Computed values

PBEsol gives RuCo2Ni2Si10 (space group R3m) a lattice constant a of 3.781 Å, a lattice constant c of 47.62 Å, a density of 5.216 g/cm³, a mean distance to the nearest neighbour of 2.299 Å, a shortest distance from Co to its first shell of neighbours of 2.240 Å and a longest distance from Co to its first shell of neighbours of 2.329 Å.

Experiment gives unstrained AlN (P63mc) a volume of 10.43 Å³/atom (diffraction). PBE+D3(BJ)-ATM gives zinc-blende AlN ((111)-plane biaxial strain: -2%) a volume of 10.1 Å³/atom.

PBEsol predicts that AgPt3Au2 (space group C2) (+1.6% biaxial strain in the (001) plane, other dimensions held) has a density of states within about 0.2 eV of the Fermi level of 0.753 states/eV per atom, an energy relative to the unstrained cell of 10.95 meV/atom and a mean in-plane stress, positive in tension of 6.631 GPa.

PBEsol gives HfW2TiSi4 (space group Pm) (+0.5% biaxial strain in the (001) plane) a volume of 14.9 Å³/atom.

Measurements on unstrained AgInO2 (R-3m) find a volume of 14.63 Å³/atom (diffraction). PBEsol predicts that 3R-AgInO2 ((0001)-plane biaxial strain: +0.5%) has a volume of 14.7 Å³/atom.

SevenNet-0 (machine-learned potential) predicts that ThAu2 (space group P6/mmm) (pressure: 1.5 GPa) has a lowest optical phonon at the zone centre (negative if imaginary) of 42.13 cm⁻¹.

PBEsol gives InAlN2 (space group P3m1) a lowest optical phonon at the zone centre (negative if imaginary) of 66.01 cm⁻¹.

BLYP gives CaAgNiP2 (space group I-4m2) a volume of 17.8 Å³/atom.

PBE+U predicts that CaFe2Nb2O9 (space group Cmc21) has a lattice constant a of 24.22 Å, a lattice constant b of 5.527 Å and a lattice constant c of 5.502 Å.

PBE predicts that Sr2CdAlBi4 (space group I-4m2) ((001)-plane biaxial strain: -4.5%) has a calculated band gap of 0.00 eV.

rev-vdW-DF2 gives FeCuO4 (space group Amm2) a volume of 9.7 Å³/atom.

AM05 gives an atomically thin sheet of WSSe (ε_biax = +3% in plane) a lowest optical phonon at the zone centre (negative if imaginary) of 191.2 cm⁻¹.

r²SCAN predicts that an atomically thin sheet of PbO (keeping the SnO lattice) has an electron affinity of 1.52 eV.

r²SCAN predicts that Ta2W3Ge2Si8 (space group Fmm2) ((001)-plane biaxial strain: +1%) has a lattice constant a of 4.655 Å, a lattice constant b of 23.27 Å, a lattice constant c of 7.965 Å, a density of 9.881 g/cm³, a mean distance to the nearest neighbour of 2.635 Å and a shortest distance from Ta to its first shell of neighbours of 2.657 Å.

PBEsol gives ScIn2AlO6 (space group R3) an elastic constant C13 of 116.5 GPa, an elastic constant C33 of 250.9 GPa, an elastic constant C44 of 74.61 GPa, a Poisson's ratio (Hill average) of 0.317, a longitudinal speed of sound in a polycrystal of 7.015 km/s and a transverse speed of sound in a polycrystal of 3.634 km/s.

PBE gives TiCoGe (space group P-62m) ((0001)-plane biaxial strain: -0.75%) a magnetic moment of 0.06 μB/atom.

PBE gives CeB3C3 (space group R3m) ((0001)-plane biaxial strain: +3%) a magnetic moment of 0.02 μB/atom.

SevenNet-l3i5 (machine-learned potential) predicts that YScFe4 (space group F-43m) has a volume of 15.2 Å³/atom.

PBEsol predicts that Na2GaBC2 (space group P-6m2) (remark: doubtful) has a volume of 12.4 Å³/atom.

GLLB-SC predicts that GeSi3O8 (space group P-4m2) has an electron effective mass of 0.66 m_e.

MACE-MPA-0+D3(BJ) (machine-learned potential) predicts that KTaO3 (space group Pm-3m) (+3% uniaxial strain along [110], other dimensions held) has an energy relative to the unstrained cell of 11.31 meV/atom and a uniaxial stress, positive in tension of 9.171 GPa.

PBEsol predicts that Sc2GaAl3N6 (space group Cm) (+2% uniaxial strain along [001]) has a volume of 11.9 Å³/atom.

SevenNet-0+D3(BJ) (machine-learned potential) predicts that HfZrO4 (space group P-4m2) ((001)-plane biaxial strain: -2%) has a lowest optical phonon at the zone centre (negative if imaginary) of 94.64 cm⁻¹.

r²SCAN predicts that K2ScBO4 (space group F-43m) has a volume of 15.1 Å³/atom.